Crystal & Symmetry & Method & Calculated band-gap energy [eV] & lab value \\
\hline
tetragonal PtThTe & I4/mmm & DFT-r2SCAN & 0.00 & - \\
β-LiAsSe2 & - & G0W0 with spin-orbit coupling & 1.26 & band gap = 1.11 eV (powder) \\
LiBeB2N3 & Cm & DD-r2SCANH & 5.16 & - \\
monoclinic MgWO4 & C2/m & DFT-HSE06 & 5.18 & MgWO4 (P2/c): optical gap = 4.17 eV (at an unstated temperature, by ultraviolet–visible spectroscopy, on a sample made by solid-state reaction) \\
orthorhombic CsOH & Pnma & DFT-HSE06 & 5.43 & - \\
hexagonal LaF3 & P6_3cm & DFT-HSE06 & 9.78 & LaF3 (P-3c1): band gap = 9.7 eV \\
cubic TaTc2Sb & Fm-3m & DFT-r2SCAN & 0.00 & - \\
monoclinic CsLaGeTe4 & P2_1 & DFT-r2SCAN & 1.04 & - \\